1. TlSbTe2 (space group P-1): r2SCAN+rVV10 bulk modulus K 22 GPa
2. cubic LaMgNi4 (space group No. 216): r²SCAN calculated E_g 0.00 eV; vs measured: band gap = 0 eV (a metal, no gap)
3. tetragonal Ag2Cu2O3 (space group No. 141): GGA-PBE max. atomic moment 0.42 μ_B, saturation magnetisation μ_0M_s 0.00 T, energetic preference for ferromagnetism over the lowest-lying alternative ordering -20 meV per magnetic atom
4. Sr3Au2As2 (space group Immm), no spin: GGA-PBE crystallographic density D_x 6.88 g/cm3, cohesive energy 3.33 eV atom⁻¹, D(E_F) 0.22 per eV per atom
5. monoclinic Na3Mn4O8 (space group No. 12): r²SCAN crystallographic density D_x 4.28 g/cm3, cohesive energy 4.61 eV atom⁻¹
6. C2S4F2 (space group P-1): r2SCAN+D4 crystallographic density D_x 2.06 g/cm3, energy relative to the most stable decomposition products 456 meV per atom
7. trigonal Ti7Fe9Al2 (space group No. 164): r²SCAN (remark: the magnetic order is undecided) max. atomic moment 1.03 μ_B, saturation magnetisation μ_0M_s 0.06 T, unsigned degree of spin polarisation at E_F 55 %, energetic preference for ferromagnetism over the lowest-lying alternative ordering 0.0 meV per magnetic atom
8. monoclinic Cu2O(SeO3) (copper oxyselenite) (space group No. 12): r2SCAN+rVV10 formation enthalpy -0.74 eV atom⁻¹
9. tetragonal AcPt2 (space group No. 141): r²SCAN crystallographic density D_x 13.81 g/cm3, energy relative to the most stable decomposition products 17 meV per atom, cohesive energy 6.07 eV atom⁻¹, D(E_F) 0.44 per eV per atom
10. monoclinic CuCrVO5 (space group No. 15): r²SCAN magnetization M 0.00 μB/atom
11. rhombohedral BaSnN2 (space group No. 166): r²SCAN volume 15.9 Å^3/atom
12. orthorhombic UNiSi (space group No. 62), compare: mixture: DFT-LDA V_LDA 14.80 Å^3/atom, LDA formation energy -0.511 eV atom⁻¹, highest LDA on-site magnetic moment 0.00 μ_B